Simulation summary

cuprite (Cu2O), uniaxial ε_[001] = +1.5%, ε_⊥ = 0 by PBE+D3(BJ) (remark: without LO-TO splitting) -> highest zone-center phonon 629 cm⁻¹; vs experiment: unstrained Cu2O (cuprite, Pn-3m): highest zone-centre phonon 605 cm⁻¹ (single crystal, infrared reflectance with Kramers-Kronig transformation)
tetragonal NaMgAs (sodium magnesium arsenide) (P4/nmm), under biaxial strain of +1% in the (001) plane by PBEsol -> lowest optical phonon at the zone centre (negative if imaginary) 81.82 cm⁻¹, mean lattice thermal conductivity at 300 K 2.142 W/(m K), lattice thermal conductivity across the c axis at 300 K 2.509 W/(m K), lattice thermal conductivity along the c axis at 300 K 1.408 W/(m K), mean lattice thermal conductivity at 300 K with a single isotope of each element 2.178 W/(m K)